Calculated properties

SSnSr3 (space group Pm-3m) | GAM | shear modulus (Hill average): 19.23 GPa | Young's modulus (Hill average): 46.83 GPa | elastic constant C11: 58.66 GPa | elastic constant C12: 12.17 GPa | elastic constant C44: 16.93 GPa | Poisson's ratio (Hill average): 0.218
Cd2FN (space group Fd-3m) | PET-MAD-S 1.6 (machine-learned potential) | shear modulus (Hill average): 27.99 GPa | Young's modulus (Hill average): 76.81 GPa | elastic constant C11: 119.5 GPa | elastic constant C12: 90.41 GPa | elastic constant C44: 43.27 GPa | Poisson's ratio (Hill average): 0.372
B2 CoTi | PET-OMat-S (machine-learned potential) | shear modulus (Hill average): 62.05 GPa | Young's modulus (Hill average): 163.1 GPa | elastic constant C11: 221.3 GPa | elastic constant C12: 108.4 GPa | elastic constant C44: 66.10 GPa | Poisson's ratio (Hill average): 0.314 [measured: shear modulus = 54 GPa, Young's modulus = 143 GPa, C11 = 203 GPa (rectangular parallelepiped resonance), C12 = 129 GPa (rectangular parallelepiped resonance), C44 = 68 GPa (rectangular parallelepiped resonance)]
IrKS2 (space group P-3m1) | DFT-r2SCAN | shear modulus (Hill average): 43.72 GPa | Young's modulus (Hill average): 110.6 GPa | elastic constant C11: 167.8 GPa | elastic constant C12: 57.88 GPa | elastic constant C13: 39.16 GPa
Cd5Hg2S4Se3 (space group R3m) | PET-OMAD-S (machine-learned potential) | shear modulus (Hill average): 14.80 GPa | Young's modulus (Hill average): 40.77 GPa | elastic constant C11: 75.90 GPa | elastic constant C12: 48.79 GPa | elastic constant C13: 39.80 GPa | elastic constant C33: 88.33 GPa
C5Ta3W2 (space group R-3m) | PET-OMAD-S (machine-learned potential) | shear modulus (Hill average): 145.5 GPa | Young's modulus (Hill average): 380.4 GPa | elastic constant C11: 514.0 GPa | elastic constant C12: 211.7 GPa | elastic constant C13: 259.0 GPa | elastic constant C33: 463.1 GPa
ordered K2CuAs0.5Sb0.5 (space group Amm2) | PET-OMAD-S (machine-learned potential) | shear modulus (Hill average): 10.10 GPa | Young's modulus (Hill average): 25.93 GPa | Poisson's ratio (Hill average): 0.284 | longitudinal speed of sound in a polycrystal: 3.137 km/s | transverse speed of sound in a polycrystal: 1.724 km/s | elastic Debye temperature: 185.5 K
Na2O (space group R-3m) | SevenNet-0 (machine-learned potential) | shear modulus (Hill average): 9.75 GPa | Young's modulus (Hill average): 24.90 GPa | elastic constant C11: 72.41 GPa | elastic constant C12: 19.53 GPa | elastic constant C13: 9.71 GPa | elastic constant C33: 11.33 GPa
IrNi2Si6 (space group I4/mmm) | MACE-MPA-0 (machine-learned potential) | shear modulus (Hill average): 45.21 GPa | Young's modulus (Hill average): 124.8 GPa | elastic constant C11: 231.2 GPa | elastic constant C12: 132.1 GPa | elastic constant C13: 152.3 GPa | elastic constant C33: 224.3 GPa
FeNi4In5 (space group P4/mmm) | SevenNet-l3i5 (machine-learned potential) | shear modulus (Hill average): 20.16 GPa | Young's modulus (Hill average): 57.33 GPa | elastic constant C11: 128.9 GPa | elastic constant C12: 113.6 GPa | elastic constant C13: 119.7 GPa | elastic constant C33: 142.5 GPa
NaS4Sn2Y (space group P2/m) | SevenNet-l3i5 (machine-learned potential) | shear modulus (Hill average): 23.47 GPa | Young's modulus (Hill average): 60.86 GPa | Poisson's ratio (Hill average): 0.296 | longitudinal speed of sound in a polycrystal: 4.440 km/s | transverse speed of sound in a polycrystal: 2.389 km/s | elastic Debye temperature: 274.9 K
F6HfLiRb (space group P312), on the lattice of RbLiTiF6 | PET-MAD-S 1.6 (machine-learned potential) | shear modulus (Hill average): 14.58 GPa | Young's modulus (Hill average): 39.25 GPa | elastic constant C11: 66.35 GPa | elastic constant C12: 35.34 GPa | elastic constant C13: 31.78 GPa | elastic constant C33: 54.10 GPa